monoclinic Sr₃Ga₂As₄ [C2/c, monoclinic] by r2SCAN+rVV10 -> computed energy gap 1.07 eV
tetragonal AgPbOBr [P4/nmm, tetragonal] by HSE -> computed energy gap 1.19 eV
orthorhombic K₂AuP [Cmcm, orthorhombic] by HSE -> computed energy gap 1.49 eV
tetragonal CsRbCl₂F₂ [I4mm, tetragonal] by r²SCAN -> computed energy gap 3.43 eV
InSnF3 [R3m] by HSE -> computed energy gap 1.88 eV
cubic Ag₃GaBr₄ [Pm3̄m, cubic] by HSE -> computed energy gap 0.00 eV
orthorhombic Rb₂ZrS₃ [Cmcm, orthorhombic] by HSE -> computed energy gap 2.62 eV
hexagonal AcPd₃ [P6₃/mmc, hexagonal] by r²SCAN -> computed energy gap 0.00 eV
triclinic KP₈ [P1̄, triclinic] by HSE -> computed energy gap 2.59 eV
monoclinic Na₃Sc(BO₃)₂ [P2₁/c, monoclinic] by GW (G0W0@r2SCAN) -> computed energy gap 6.66 eV
orthorhombic TlPbCl₃ [Cmcm, orthorhombic] by DD-r2SCANH with spin-orbit coupling -> computed energy gap 3.95 eV
orthorhombic TiAlB₄ [Immm, orthorhombic] by r²SCAN -> computed energy gap 0.00 eV
tetragonal BaAgF₅ [I4̄m2, tetragonal] by r2SCAN+rVV10 -> computed energy gap 0.54 eV
rhombohedral AgScS₂ [R3̄m, rhombohedral] by HSE -> computed energy gap 2.43 eV
monoclinic AgI [Pc, monoclinic] by HSE -> computed energy gap 2.02 eV; vs expt.: AgI (phase not stated): band gap 2.8 eV (direct)
cubic BaZrO3 [Pm-3m] by HSE06+D3 -> computed energy gap 4.78 eV; vs expt.: band gap 5.3 eV (cubic perovskite)
cubic SrPd₃H [Pm3̄m, cubic] by r²SCAN -> computed energy gap 0.00 eV
ZrTiSe4 [P2/c] by HSE -> computed energy gap 0.44 eV
KLaSe2 [P63/mmc] by DD-r2SCANH with spin-orbit coupling -> computed energy gap 3.58 eV
C15 LuFe2 [Fd-3m] by r²SCAN -> computed energy gap 0.00 eV
monoclinic NaTiO(PO₄) [Cc, monoclinic] by HSE -> computed energy gap 4.86 eV
CaCdO2 [I41/amd] by HSE -> computed energy gap 2.53 eV; vs expt.: Cd0.5Ca0.5O (alloy, Fm-3m): optical gap 2.83 eV
orthorhombic ScOBr [Pmmn, orthorhombic] by an optimally tuned hybrid with spin-orbit coupling -> computed energy gap 6.63 eV
KCu2S2 [P-3m1] by rev-vdW-DF2 -> computed energy gap 0.00 eV